Computed values

Compound & Space group & System & Theory & Volume [Å³ per atom] & experiment \\
\hline
3C-silicon carbide & - & +1.5% biaxial strain in the (110) plane & GFN1-xTB (tight binding) & 11.5 & unstrained SiC (F-43m): volume 10.35 Å³/atom (diffraction) \\
ferroelectric LiTaO3 & R3c & +1% uniaxial strain along [11-20] & CHGNet 0.3.0 (machine-learned potential) & 11.0 & unstrained LiTaO3 (R3c): volume 10.57 Å³/atom (293 K, diffraction) \\
WMo$_{3}$O$_{8}$ (tungsten molybdenum oxide) & Cmmm, No. 65 & - & DFT (PBE) & 11.2 & - \\
zinc-blende gallium nitride & F-43m, No. 216 & +2% biaxial strain in the (110) plane & rev-vdW-DF2 & 12.2 & unstrained GaN (P63mc): volume 11.52 Å³/atom (diffraction) \\
Na$_{4}$ZrCO$_{6}$ & C2, No. 5 & -1.5% biaxial strain in the (010) plane & DFT-LDA & 13.2 & - \\
Cd$_{2}$SSe & P6$_{3}$mc, No. 186 & - & Stillinger-Weber (force field) & 26.2 & - \\
GeSi2 & P3m1 & - & MACE-MPA-0 (machine-learned potential) & 21.4 & - \\
Co$_{3}$NiGe$_{4}$ (cobalt nickel germanide) & R3, No. 146 & - & DFT (PBE) & 12.6 & - \\
Mo-Co compound MoCo$_{3}$ & P-6m2, No. 187 & - & DFT (PBE) & 12.2 & MoCo3 (P63/mmc): volume 11.69 Å³/atom (diffraction) \\
NbNO & I4$_{1}$md, No. 109 & - & DFT (PBEsol) & 13.0 & NbNO (P21/c): volume 10.65 Å³/atom (diffraction) \\
Ta$_{6}$O$_{13}$ (tantalum oxide) & C2/m, No. 12 & +1.6% biaxial strain in the (001) plane & DFT (PBEsol) & 13.5 & - \\
Rh-Cu-Al compound RhCuAl$_{2}$ & C2/m, No. 12 & - & PW91 & 14.1 & - \\
Ge$_{3}$Si & R3m, No. 160 & +2.4% biaxial strain in the (11-20) plane & DFT (PBE) & 23.9 & - \\
CrTiCN & Cm & +1% biaxial strain in the (001) plane & DFT (PBEsol) & 9.1 & - \\
B4 magnesium oxide & - & +1.6% uniaxial strain along [0001] & DFT (r2SCAN) & 11.9 & unstrained MgO (Fm-3m): volume 9.35 Å³/atom (300 K, diffraction) \\
GeSi$_{2}$O$_{6}$ & C222, No. 21 & +2% uniaxial strain along [001] & DFT-LDA & 14.4 & - \\
C40 tungsten disilicide & - & +1.6% biaxial strain in the (0001) plane & DFT (PBE) & 13.9 & unstrained WSi2 (I4/mmm): volume 13.48 Å³/atom (diffraction) \\
InGaSb$_{2}$ (indium gallium antimonide) & Pm, No. 6 & - & MACE-MPA-0 (machine-learned potential) & 32.9 & - \\
MgIn2Se4 & Fd-3m & - & PET-OMat-S (machine-learned potential) & 26.9 & - \\
monoclinic RuFeTe4 & P2/m, No. 10 & - & DFT-LDA & 21.0 & - \\
Lu-Sc-Au-Ga compound LuScAuGa & F-43m, No. 216 & - & DFT-LDA & 19.2 & - \\
MgSnO2 & P4mm & - & PBE+D3(BJ) & 17.1 & - \\
Ga$_{3}$AlAs$_{4}$ (gallium aluminum arsenide) & Amm2, No. 38 & - & DFT (PBE) & 23.9 & - \\
Ni2ZrTiO6 & R3 & - & rigid-ion Morse (force field) & 11.0 & - \\
Mn-Co-Al compound Mn$_{3}$Co$_{3}$Al$_{2}$ & P-4m2, No. 115 & - & PET-OMat-S (machine-learned potential) & 12.2 & - \\
Ga6AlN3As4 & R3m & -1% biaxial strain in the (0001) plane & DFT (PBEsol) & 17.3 & - \\
lutetium niobate & P2/c, No. 13 & - & MACE-MPA-0 (machine-learned potential) & 12.1 & - \\
Si$_{2}$CGe & R3m, No. 160 & - & r2SCAN+rVV10 & 15.1 & - \\
Sn$_{2}$Si$_{2}$Ge$_{3}$C & Cm, No. 8 & +3% biaxial strain in the (100) plane & DFT (PBE) & 23.2 & - \\
L11 PtPd & - & - & DFT (PBE) & 15.5 & - \\
PbSnSeTe & P3m1, No. 156 & - & DFT (PBE) & 43.0 & - \\
gamma-Ca2SiO4 & Pnma & +1% biaxial strain in the (100) plane & PET-OMat-S (machine-learned potential) & 14.3 & unstrained Ca2SiO4 (Pnma): volume 13.72 Å³/atom (diffraction) \\